| compound | space group | method | remark | heat of formation [eV per atom] | experiment |
|---|---|---|---|---|---|
| Ta5HfSi4 | #83 | WC | doubtful: it includes the strain energy of another functional's geometry | -0.6 | - |
| Cs2HfI3Cl3 | Fmm2 | LDA | doubtful: it includes the strain energy of another functional's geometry | -1.9 | - |
| ordered Hf0.5Ti0.5O2 | #129 | LAK | doubtful: it includes the strain energy of another functional's geometry | -3.5 | HfTiO4 (orthorhombic alpha-PbO2 type, disordered, Pbcn): formation enthalpy = -2034 kJ/mol (powder, 298 K, oxide-melt solution calorimetry with tabulated oxide enthalpies) |
| Hf4VCrN4 | Cm | HSE06 | - | -1.3 | - |
| BaAs2O4 | #166 | MACE-MPA-0+D3(BJ) (machine-learned potential) | - | -1.6 | - |
| Hg2GeS4 | #121 | r2SCAN | - | -0.3 | - |
| Pb2Co4MnTi | #129 | AM05 | doubtful: it includes the strain energy of another functional's geometry | 0.1 | - |
| ScInS2 | P-3m1 | SG4 | - | -1.2 | - |
| Hf10Si6C | #162 | PBEsol | - | -0.9 | - |
| InZn2La | #63 | r2SCAN | - | -0.5 | - |
| CuFe7 | #225 | OFR2 | doubtful: it includes the strain energy of another functional's geometry | 0.2 | - |
| WMo2S5Te | P3m1 | r2SCAN+D3(BJ) | - | -0.9 | - |
| C11H12FIN4O3 | P1 | r2SCAN+D3(BJ) | - | -0.3 | - |
| PbHg4S5 | P3m1 | HSE06 | doubtful: it includes the strain energy of another functional's geometry | -0.2 | - |
| KNa2Cl3 | P-3m1 | PET-OMAD-S (machine-learned potential) | - | -1.9 | - |
| Hf2SrBaO6 | #121 | PBEsol | doubtful | -3.4 | - |
| NiCs2Te2 | #12 | vdW-DF | doubtful: it includes the strain energy of another functional's geometry | -0.7 | - |
| NiCuLuBaO5 | #99 | LDA | - | -2.2 | - |
| Tl3Pd4 | #148 | BEEF-vdW | - | -0.1 | - |
| PbLa2CaO6 | #148 | HSE06 | - | -2.7 | - |
| Sn8Si7C | #160 | HSE06 | doubtful: it includes the strain energy of another functional's geometry | 0.3 | - |
| Ga6P2NSb3 | #156 | HSE06 | doubtful: it includes the strain energy of another functional's geometry | -0.1 | - |
| NiCoTa | #63 | LDA | - | -0.3 | - |
| Ag4Au4Si | #139 | HSE06 | doubtful: it relaxed to a cell whose proportions differ from the given one's by over 8% | 0.0 | - |